Computed values

molybdenum diphosphide in C2/m
functional: MACE-MPA-0 (machine-learned potential)
bulk modulus: 167 GPa
experiment: MoP2 (Cmc21): bulk modulus = 238 GPa (equation-of-state fit to compression data)

Al1 Rh2 Zn1 in Fm-3m
functional: vdW-DF-cx
D(E) averaged from about 0.2 eV below to about 0.2 eV above E<sub>F</sub>: 0.278 states/eV per atom
mean magnitude of the group velocity on the Fermi surface: 7.864 10⁵ m/s

Hf2MoAu in Fm-3m
functional: MACE-MPA-0 (machine-learned potential)
formation enthalpy: -0.28 eV/atom

MoTaNbC3 in P-3m1
functional: PET-OMat-S (machine-learned potential)
isotropic shear modulus μ (Hill approximation): 165.9 GPa
Hill Young's modulus E<sub>H</sub>: 421.4 GPa
stiffness matrix element C11: 511.8 GPa
stiffness matrix element C12: 189.4 GPa
stiffness matrix element C13: 217.8 GPa
stiffness matrix element C33: 473.8 GPa

Mg2ZnCdTe4 in Pm, +2.4% biaxial strain in the (001) plane
functional: DFT (PBEsol)
total energy per atom referenced to zero strain: 6.949 meV atom⁻¹
direction-averaged in-plane stress σ<sub>ip</sub> (positive for tension): 1.434 GPa

Li2YSbTe2Se2 in P2/m
functional: PET-OMAD-S (machine-learned potential)
remark: doubtful: the cell and its end members may not have kept one structure
mixing enthalpy with respect to P2/m Li<sub>2</sub>YSbTe<sub>4</sub> and P2/m Li<sub>2</sub>YSbSe<sub>4</sub>: 42.72 meV atom⁻¹

Cl1 Cs1 H1 Rb1 in R3m, (0001) biaxial strain, ε = +1.6%
functional: GW (G0W0 from PBE)
theoretical bandgap: 5.47 eV

Cu1 Ru1 Y1 in Imma, (001) biaxial strain, ε = +2%
functional: PET-OMat-S (machine-learned potential)
remark: without LO-TO splitting
maximum zone-center phonon frequency (no LO-TO splitting): 238 cm⁻¹

Hf1 S5 Se1 Zr2 in Cm
functional: rVV10
formation enthalpy: -1.63 eV/atom

As2 Ga4 P1 Sb1 in Pmm2
functional: PBE0
theoretical minimum direct band gap: 1.676 eV

Br3 Cl3 Li5 Na1 in P1
functional: HSE06 hybrid DFT
V/N: 24.2 Å³/atom

RbMgCl3 in Pm-3m, +1% biaxial strain in the (110) plane
functional: r2SCAN meta-GGA
total energy per atom referenced to zero strain: 1.123 meV atom⁻¹
direction-averaged in-plane stress σ<sub>ip</sub> (positive for tension): 0.704 GPa

tin(IV) sulfide in Pbcn
functional: rMS-RPBEl
formation enthalpy: -0.11 eV/atom
experiment: SnS2 (P-3m1): formation enthalpy = -153 kJ/mol

Ba2 Bi1 O6 Os1 in R-3, at a pressure of 3 GPa
functional: AM05
remark: not the ground state
V/N: 14.9 Å³/atom

Cu1 Ge1 La1 Y1 in Amm2
functional: HSE06 hybrid DFT
theoretical bandgap: 0.00 eV

Al1 Ga1 N3 Sc1 in I4mm, at a pressure of 7.5 GPa
functional: r2SCAN meta-GGA
remark: without LO-TO splitting
maximum zone-center phonon frequency (no LO-TO splitting): 766 cm⁻¹

Pt2AlGe in Pmc21
functional: r2SCAN meta-GGA
V/N: 16.0 Å³/atom

Ba2 Cu1 F1 O2 in R-3m
functional: LDA+U
isotropic shear modulus μ (Hill approximation): 13.13 GPa
Hill Young's modulus E<sub>H</sub>: 36.57 GPa
stiffness matrix element C11: 99.06 GPa
stiffness matrix element C12: 63.94 GPa
stiffness matrix element C13: 51.19 GPa
stiffness matrix element C33: 48.94 GPa

La2Zn2PSbO2 in P4mm, +3% uniaxial strain along [100]
functional: sX-LDA
theoretical bandgap: 0.39 eV

LaCoAs in I41md
functional: r2SCAN meta-GGA
theoretical density: 7.111 g/cc
average distance from each atom to its closest neighbor: 2.649 Å
unit-cell edge length a: 4.168 Å
c: 14.66 Å
Co-site bond length averaged over the 3 nearest neighbours: 2.426 Å

RhPtNiAl3 in P4mm
functional: DFT (PBEsol)
D(E) averaged from about 0.2 eV below to about 0.2 eV above E<sub>F</sub>: 0.361 states/eV per atom
isotropic shear modulus μ (Hill approximation): 64.48 GPa
Hill Young's modulus E<sub>H</sub>: 174.2 GPa
stiffness matrix element C11: 248.0 GPa
stiffness matrix element C12: 155.2 GPa
stiffness matrix element C13: 181.3 GPa

Sb2 Sc3 Se1 in P-3m1
functional: PET-OMat-S (machine-learned potential)
stiffness matrix element C44: 52.05 GPa
VRH Poisson's ratio: 0.278
v<sub>L</sub> (polycrystal): 4.658 km s⁻¹
polycrystalline transverse sound velocity: 2.583 km s⁻¹
Θ<sub>D</sub> (elastic): 297.4 K

Br1 Cl3 Cs1 O1 V1 in P1, (100) biaxial strain, ε = -1%
functional: OFR2
theoretical bandgap: 1.00 eV

B4 In1 P5 in R3m
functional: TM
D(E) averaged from about 0.2 eV below to about 0.2 eV above E<sub>F</sub>: 0.148 states/eV per atom

Ag1 Au1 In2 in Pm
functional: DFT (PBEsol)
remark: doubtful: it relaxed to a cell whose proportions differ from the given one's by over 8%
D(E) averaged from about 0.2 eV below to about 0.2 eV above E<sub>F</sub>: 0.286 states/eV per atom
mean magnitude of the group velocity on the Fermi surface: 10.94 10⁵ m/s
isotropic shear modulus μ (Hill approximation): 21.64 GPa
Hill Young's modulus E<sub>H</sub>: 59.60 GPa
free-carrier plasma energy averaged over all directions: 7.534 eV
direction-averaged ρλ: 10.83 10⁻¹⁶ Ω m²

Pt4GaGe in P4/mmm
functional: r2SCAN meta-GGA
D(E) averaged from about 0.2 eV below to about 0.2 eV above E<sub>F</sub>: 0.161 states/eV per atom
free-carrier plasma energy averaged over all directions: 5.950 eV
ħω_p,ab: 5.957 eV
c-axis Drude plasma frequency: 5.937 eV
direction-averaged ρλ: 17.92 10⁻¹⁶ Ω m²
(ρλ)_ab: 17.91 10⁻¹⁶ Ω m²

Ag1 Al2 Zn4 in C2/m
functional: DFT (PBEsol)
remark: without LO-TO splitting
maximum zone-center phonon frequency (no LO-TO splitting): 484 cm⁻¹

ordered Mg<sub>0.5</sub>Zn<sub>0.5</sub>Zr<sub>2</sub> in P4/mmm
functional: r2SCAN meta-GGA
electrical resistivity at 300 K: 66.1 uOhm cm

Al2 As1 Ga2 P3 in Pmm2
functional: r2SCAN meta-GGA
formation enthalpy: -0.60 eV/atom

Au2 Co1 Ru1 in I-4m2
functional: LDA (VWN)
D(E) averaged from about 0.2 eV below to about 0.2 eV above E<sub>F</sub>: 1.165 states/eV per atom
mean magnitude of the group velocity on the Fermi surface: 2.371 10⁵ m/s
spin polarization near E<sub>F</sub>: -31.86 %
largest atomic spin magnetic moment: 1.875 μ_B

Ag4 Al1 In3 Sc4 in Imm2
functional: HSE06 hybrid DFT
D(E) averaged from about 0.4 eV below to about 0.4 eV above E<sub>F</sub>: 0.531 states/eV per atom
maximum zone-centre vibrational frequency of the computational cell: 280.8 cm⁻¹
mixing enthalpy with respect to P-6m2 ScAgIn and P-6m2 ScAgAl: 2.731 meV atom⁻¹

Ba3 Hf2 O9 Zr1 in P-3m1
functional: r2SCAN+rVV10
theoretical minimum direct band gap: 4.159 eV